A 2D slab of As1 Br1 Sb4 Te4 was studied in HSE06@PBE (remark: doubtful), where its electron affinity (EA) equals 4.32 eV. Within hybrid DFT (HSE06), the zinc-blende ZnSe (110) surface (9.8 Å thick film) is found to have an electron affinity (EA) of 3.18 eV. Experimentally, the (110) surface of ZnSe (F-43m) has an electron affinity of 4.12 eV ((110) face, photoemission ionisation energy minus band gap). Within PW91, the rock-salt strontium telluride (110) surface in Fm-3m, cubic (11.7 Å thick film) is found to have an electron affinity (EA) of 2.66 eV. Experimentally, SrTe (Fm-3m) has an electron affinity of 2.4 eV (temperature dependence of conductivity and thermionic emission). Within hybrid DFT (HSE06), a (001) slab of stishovite (silica) (6.7 Å thick film) is found to have an electron affinity (EA) of 3.67 eV. Experiment gives SiO2 (amorphous) an electron affinity of 0.9 eV (298 K). Within r2SCAN+D4, a (100) slab of LaCuOSe (lanthanum copper oxyselenide) in P4/nmm, tetragonal (6.0 Å thick film) is found to have an electron affinity (EA) of 2.11 eV. A (001) slab of titanium dioxide(B) (6.3 Å thick film) was studied in DFT-LDA, where its electron affinity (EA) equals 4.48 eV. Measurements on TiO2 (phase not stated) find an electron affinity of 3.9 eV. Within DFT (r2SCAN), a 2D slab of Bi1 S2 Sb3 Se2 Te2 is found to have an electron affinity (EA) of 4.81 eV. Within hybrid DFT (HSE06), a sheet of WSSe in R3m (3 layers) (remark: doubtful) is found to have an electron affinity (EA) of 5.23 eV. the Mg1 S5 Zn4 (100) surface in I-4, tetragonal (8.6 Å thick film) was studied in PBEsol+D3, where its electron affinity (EA) equals 4.08 eV. the Nb1 O5 Ta1 (010) surface in Cm, monoclinic (7.7 Å thick film) was studied in DFT (PBEsol), where its electron affinity (EA) equals 4.01 eV. Within DFT (PBEsol), the Cd2 S1 Se1 (11-20) surface in P3m1, trigonal (8.4 Å thick film) is found to have an electron affinity (EA) of 4.26 eV. A 2D slab of H2 Mg2 O3 in P-3m1, trigonal (1-layer) was studied in optB88-vdW, where its electron affinity (EA) equals 0.80 eV. the theta-aluminum oxide (100) surface in C2/m, monoclinic (22.9 Å thick film) was studied in PBE+D3, where its electron affinity (EA) equals 2.47 eV. When Al2O3 (phase not stated) is measured, the electron affinity is 1.35 eV. A 2D slab of Cd1 Mo1 O6 Te1 in P-421m, tetragonal (2L) was studied in HSE06@PBE, where its electron affinity (EA) equals 4.44 eV. the Cd2 Te3 Zn1 (100) surface in Imm2, orthorhombic (8.9 Å thick film) was studied in DFT (PBEsol), where its electron affinity (EA) equals 3.71 eV. Within DFT-LDA, the chalcopyrite silver thiogallate (110) surface in I-42d, tetragonal (8.0 Å thick film) is found to have an electron affinity (EA) of 4.51 eV. the Al2 B1 P3 (100) surface in I-4m2, tetragonal (7.2 Å thick film) was studied in DFT (PBEsol), where its electron affinity (EA) equals 4.94 eV. Within DFT (r2SCAN), the Ga1 In1 N4 Sc2 (010) surface in P21/m, monoclinic (4.7 Å thick film) is found to have an electron affinity (EA) of 4.04 eV. Within DFT (PBE), the C1 Ge1 Si2 (100) surface in Pmn21, orthorhombic (8.5 Å thick film) is found to have an electron affinity (EA) of 4.55 eV. Within DFT (r2SCAN), the antifluorite sodium telluride (111) surface (16.4 Å thick film) is found to have an electron affinity (EA) of 1.42 eV. Within DFT (PBE), the Bi2 Cd1 Si1 (110) surface in I-42d, tetragonal (11.5 Å thick film) is found to have an electron affinity (EA) of 3.94 eV. Within PBE+D3(BJ), a 2D slab of HfS2 (hafnium disulfide) in P63/mmc, hexagonal (1-layer) is found to have an electron affinity (EA) of 5.81 eV. Within DFT-LDA, a 2D slab of Ba1 Cl1 P1 Sn1 in R3m, rhombohedral (2L) (remark: doubtful) is found to have an electron affinity (EA) of 3.95 eV. The (100) surface of YSc2InN4 in I-4m2 (11.6 Å film) was studied in PW91, where its electron affinity (EA) equals 2.50 eV.